First-principles data

formula & space group & functional & remark & result & experiment \\
\hline
rocksalt EuSe & Fm-3m & RPBE & without LO-TO splitting & top zone-centre optical mode 119 cm^-1 & zone-centre TO phonon = 134 cm⁻¹ (cubic, 2 K, IR measurement) \\
LiNb3O8 & P2_1/c & LDA & - & cell length a 7.380 angstrom; length of lattice vector b 4.968 angstrom; unit-cell edge length c 15.104 angstrom; interaxial angle β 107.55 deg & a = 7.459, b = 5.034, c = 15.27 Å (crystal structure determination, on the paper's own axes) \\
spinel ZnGa2O4 & - & vdW-DF-cx & - & bulk modulus K 183 GPa & bulk modulus = 233 GPa (spinel) \\
Pb2O3 & P2_1/c & r²SCAN+rVV10 & - & crystal cohesive energy 4.10 eV atom⁻¹ & - \\
CaFeSi2O6 & C2/c & B3LYP & of the electrons alone, at long wavelengths & optical index n 1.73; birefringence magnitude 0.0283 & refractive index = 1.73 (hedenbergite (clinopyroxene), at 589 nm, anisotropic crystal), size of the birefringence = 0.025 (hedenbergite, single crystal, at 589 nm, natural mineral, gamma minus alpha) \\
beta-Ga2O3 & C2/m & r²SCAN+rVV10 & - & calculated bandgap 3.04 eV & band gap = 4.9 eV (direct) \\
marcasite-type OsP2 & Pnnm & r2SCAN & - & cell length a 5.107 angstrom; length of lattice vector b 5.914 angstrom; unit-cell edge length c 2.944 angstrom & a = 5.084, b = 5.874, c = 2.904 Å (120 K, diffraction, on the paper's own axes) \\
TlSe-type TlInTe2 & - & rVV10 & - & average volume per atom 34.5 A^3/atom & volume = 32.38 Å³/atom (diffraction) \\
Ba2YInSe5 & Cmc2_1 & HSE06+D3 & - & cell length a 4.216 angstrom; length of lattice vector b 18.430 angstrom; unit-cell edge length c 13.142 angstrom & a = 4.252, b = 18.74, c = 13.271 Å (153 K, diffraction, on the paper's own axes) \\
TbFeO3 & Pnma & HSEsol & - & cell length a 5.554 angstrom; length of lattice vector b 7.551 angstrom; unit-cell edge length c 5.245 angstrom & a = 5.33, b = 5.6, c = 7.65 Å (orthorhombic perovskite, single crystal, 300 K, Pbnm setting, x-ray diffraction, on the paper's own axes) \\
312 MAX phase Ti3GeC2 & - & vdW-DF-cx & - & ΔEf -0.96 eV atom⁻¹ & - \\
wurtz-stannite AgCd2GaS4 & - & HSE06 & - & calculated minimum direct energy gap 2.22 eV & band gap = 2.28 eV (single crystal, 297 K, optical absorption edge) \\
CsYHgSe3 & Cmcm & vdW-DF-cx & - & calculated bandgap 1.36 eV & band gap = 2.54 eV (single crystal, (001) face, single-crystal optical absorption) \\
FeAl2O4 spinel & - & r2SCAN & - & bulk modulus K 210 GPa & bulk modulus = 210.3 GPa (spinel, 298 K, adiabatic, ultrasonic pulse) \\
antifluorite Li2S & Fm-3m & optB86b-vdW & - & average volume per atom 15.3 A^3/atom & volume = 15.62 Å³/atom (diffraction) \\
RbOs2O6 & Fd-3m & PBE0 & - & magnetization M 0.01 μB/atom & - \\
AlBr3 & P2_1/c & OFR2 & - & calculated minimum direct energy gap 4.13 eV & - \\
Fe2As & P4/nmm & vdW-DF3-opt2 & - & ΔEf -0.08 eV atom⁻¹ & - \\
TlCl & Pm-3m & r²SCAN+D3 & D3 may have made this false & average volume per atom 27.6 A^3/atom & volume = 29.68 Å³/atom (diffraction) \\
MgNi3C & Pm-3m & r²SCAN+rVV10 & - & magnetization M 0.11 μB/atom & - \\
orthorhombic ZnGeN2 & Pna2_1 & r2SCAN & - & cell length a 5.447 angstrom; length of lattice vector b 6.425 angstrom; unit-cell edge length c 5.188 angstrom & a = 6.45, b = 5.462, c = 5.193 Å (ordered orthorhombic, wurtzite-derived, powder X-ray diffraction, on the paper's own axes) \\
ICl & P21/c & MACE-MPA-0 (a learned potential that was trained on PBE), at its own relaxed structure and not DFT's & - & average volume per atom 44.4 A^3/atom & volume = 35.72 Å³/atom (diffraction) \\
ulexite (NaCaB5O6(OH)6·5H2O) & - & optB88-vdW & - & average volume per atom 8.4 A^3/atom & volume = 8.61 Å³/atom (diffraction) \\
K2Mg(CO3)2 & R-3m & r2SCAN & - & crystal cohesive energy 5.29 eV atom⁻¹ & - \\